DFT results

crystal, space group, case, measured, method, result
NiCu5, P-3m1, -, -, r2SCAN, unit cell dimension a 2.509 Å; c-axis length 12.36 Å; crystallographic density Dx 9.273 g cm⁻³; mean distance to the closest neighbouring atom 2.500 Å; shortest interatomic distance 2.490 Å
MoCrAs2, Pmc2_1, -, -, PBEsol, unit cell dimension a 3.264 Å; lattice parameter b 6.238 Å; c-axis length 5.784 Å; crystallographic density Dx 8.397 g cm⁻³; mean distance to the closest neighbouring atom 2.435 Å; shortest interatomic distance 2.393 Å
ordered Mg0.5Zn0.5S0.75Se0.25, R3m, "point defect Cd_Zn (next to 4 S), 1 of 8 replaced", -, r2SCAN, unit cell dimension a 3.969 Å; c-axis length 39.12 Å; mean distance between the dopant and its 4 nearest neighbours 2.529 Å; per-atom volume change ΔV/V0 1.652 %
ZnK4P2, R-3m, -, "a = 5.664 Å (single crystal, single-crystal X-ray diffraction)", PBEsol, unit cell dimension a 5.580 Å; c-axis length 25.93 Å; crystallographic density Dx 2.021 g cm⁻³; mean distance to the closest neighbouring atom 2.811 Å; average P nearest-neighbor distance 2.197 Å
VNbN2, P-6m2, "point defect B_N (next to 6 V), 1 of 24 replaced", -, r2SCAN, unit cell dimension a 2.892 Å; c-axis length 16.02 Å; mean distance between the dopant and its 6 nearest neighbours 2.108 Å; per-atom volume change ΔV/V0 0.511 %
Ga3Al5PAs7, Pm, "Cd substituting for Al (site 2 of 5), 20% Cd", -, r2SCAN, unit cell dimension a 9.878 Å; lattice parameter b 4.009 Å; c-axis length 9.879 Å; mean distance between the dopant and its 4 nearest neighbours 2.578 Å; per-atom volume change ΔV/V0 2.582 %
LaPd4ZnAl2, R-3m, "Ga substituting for Zn, 1 in 4", -, r2SCAN, unit cell dimension a 4.271 Å; c-axis length 26.79 Å; mean distance between the dopant and its 8 nearest neighbours 2.583 Å; per-atom volume change ΔV/V0 0.336 %
ordered Rb0.8K0.2F, I4/m, "point defect Cs_Rb, 1 of 12 replaced", -, r2SCAN, unit cell dimension a 8.855 Å; c-axis length 5.611 Å; mean distance between the dopant and its 6 nearest neighbours 2.910 Å; per-atom volume change ΔV/V0 1.495 %
Nb3N, Pnma, -, -, r2SCAN, unit cell dimension a 5.517 Å; lattice parameter b 8.016 Å; c-axis length 5.471 Å; crystallographic density Dx 8.036 g cm⁻³; mean distance to the closest neighbouring atom 2.138 Å; shortest interatomic distance 2.128 Å
Sr2CaP2O8, R-3m, -, -, r2SCAN, unit cell dimension a 5.350 Å; c-axis length 19.52 Å; crystallographic density Dx 4.171 g cm⁻³; mean distance to the closest neighbouring atom 1.738 Å; average distance from P to its 4 nearest neighbors 1.540 Å
Zn2CdSSe2, C222, -, -, HSE06, unit cell dimension a 3.957 Å; lattice parameter b 6.962 Å; c-axis length 9.306 Å; crystallographic density Dx 5.611 g cm⁻³; mean distance to the closest neighbouring atom 2.493 Å; average distance from Se to its 4 nearest neighbors 2.574 Å
Pb3Ga3Ge2SbO14, P321, -, -, r2SCAN, unit cell dimension a 8.464 Å; c-axis length 5.126 Å
PdZrAs, P31m, "point defect Nb_Zr, 1 of 9 replaced", -, r2SCAN, unit cell dimension a 6.702 Å; c-axis length 3.974 Å; mean distance between the dopant and its 11 nearest neighbours 2.948 Å; per-atom volume change ΔV/V0 -0.801 %
Sc4In3N7, R3, "O substituting for N (site 2 of 3), 1 in 14", -, r2SCAN, unit cell dimension a 8.561 Å; c-axis length 7.920 Å; mean distance between the dopant and its 6 nearest neighbours 2.336 Å; per-atom volume change ΔV/V0 0.132 %
NbAu4, -, "(0001) film, about 12 Å thick ({111} on the underlying cubic axes)", -, PBEsol, unit cell dimension a 2.887 Å; mean distance to the closest neighbouring atom 2.866 Å
GaAuSc, P31m, "point defect Ni_Au (next to 6 Ga and 3 Sc), 1 of 9 replaced", -, r2SCAN, unit cell dimension a 7.302 Å; c-axis length 3.472 Å; mean distance between the dopant and its 9 nearest neighbours 2.616 Å; per-atom volume change ΔV/V0 -2.114 %
Sn2MoO6, P4_2/mnm, "point defect S_O (site 1 of 2), 1 of 24 replaced", -, r2SCAN, unit cell dimension a 4.781 Å; c-axis length 9.677 Å; mean distance between the dopant and its 3 nearest neighbours 2.324 Å; per-atom volume change ΔV/V0 3.082 %
Bi2O2Se, I4/mmm, -, "a = 3.89 Å (body-centred tetragonal layered, X-ray diffraction)", HSE06, unit cell dimension a 3.876 Å; c-axis length 12.24 Å
ZrRuAl, Cmcm, -, -, r2SCAN, unit cell dimension a 4.102 Å; lattice parameter b 9.332 Å; c-axis length 5.372 Å; crystallographic density Dx 7.082 g cm⁻³; mean distance to the closest neighbouring atom 2.645 Å; shortest interatomic distance 2.593 Å
HfMoSb4, Cm, "Sn substituting for Sb (next to 3 Hf and 2 Mo), 1 in 32", -, r2SCAN, unit cell dimension a 10.32 Å; lattice parameter b 3.655 Å; c-axis length 8.460 Å; mean distance between the dopant and its 5 nearest neighbours 2.979 Å; per-atom volume change ΔV/V0 -0.068 %
Ge3Si2C, P3m1, "point defect Al_Si (site 1 of 2), 1 of 18 replaced", -, r2SCAN, unit cell dimension a 3.713 Å; c-axis length 9.223 Å; mean distance between the dopant and its 4 nearest neighbours 2.366 Å; per-atom volume change ΔV/V0 0.294 %
LuZn12, C2/m, "Ga substituting for Zn (10-fold site), 1 in 24", -, r2SCAN, unit cell dimension a 10.09 Å; lattice parameter b 8.704 Å; c-axis length 5.148 Å; mean distance between the dopant and its 10 nearest neighbours 2.638 Å; per-atom volume change ΔV/V0 0.727 %
AlFeSi, I4mm, -, -, PBEsol, unit cell dimension a 3.039 Å; c-axis length 7.786 Å
Zr3O, P6_322, "point defect Cr_Zr, 1 of 18 replaced", -, r2SCAN, unit cell dimension a 5.641 Å; c-axis length 5.182 Å; mean distance between the dopant and its 2 nearest neighbours 2.400 Å; per-atom volume change ΔV/V0 -0.984 %
MoNbB, P2_1/m, -, -, r2SCAN, unit cell dimension a 3.254 Å; lattice parameter b 3.170 Å; c-axis length 7.662 Å; crystallographic density Dx 8.583 g cm⁻³; mean distance to the closest neighbouring atom 2.263 Å; average distance from Mo to its 9 nearest neighbors 2.746 Å
MoW2Nb, Fm-3m, "point defect Ta_Nb, 6.25% Ta substitution", -, r2SCAN, unit cell dimension a 6.386 Å; mean distance between the dopant and its 8 nearest neighbours 2.769 Å; per-atom volume change ΔV/V0 0.136 %
CaAs2, P2_1/m, "point defect S_As (site 2 of 2), 1 of 16 replaced", -, r2SCAN, unit cell dimension a 4.396 Å; lattice parameter b 3.849 Å; c-axis length 8.396 Å; mean distance between the dopant and its 2 nearest neighbours 2.607 Å; per-atom volume change ΔV/V0 -0.516 %
Al2CO, I-42d, "point defect N_O, 1 of 8 replaced", -, r2SCAN, unit cell dimension a 4.429 Å; c-axis length 9.114 Å; mean distance between the dopant and its 4 nearest neighbours 1.900 Å; per-atom volume change ΔV/V0 0.292 %
BiPdTi6, Pm-3, "point defect Pb_Bi, 1 of 4 replaced", -, r2SCAN, unit cell dimension a 5.161 Å; mean distance between the dopant and its 12 nearest neighbours 2.903 Å; per-atom volume change ΔV/V0 -0.092 %
Zn2MoHf2, Cmmm, "point defect W_Mo, 1 of 7 replaced", -, r2SCAN, unit cell dimension a 3.663 Å; lattice parameter b 14.35 Å; c-axis length 3.368 Å; mean distance between the dopant and its 10 nearest neighbours 2.903 Å; per-atom volume change ΔV/V0 -0.009 %
ordered CdSe0.75Te0.25, P3m1, "point defect I_Se (site 1 of 6), 1 of 18 replaced", -, r2SCAN, unit cell dimension a 4.455 Å; c-axis length 28.85 Å; mean distance between the dopant and its 4 nearest neighbours 3.067 Å; per-atom volume change ΔV/V0 1.968 %
Zr5C4N, C2/m, "point defect Si_C (site 2 of 2), 1 of 12 replaced", -, r2SCAN, unit cell dimension a 5.806 Å; lattice parameter b 3.352 Å; c-axis length 13.79 Å; mean distance between the dopant and its 6 nearest neighbours 2.516 Å; per-atom volume change ΔV/V0 3.005 %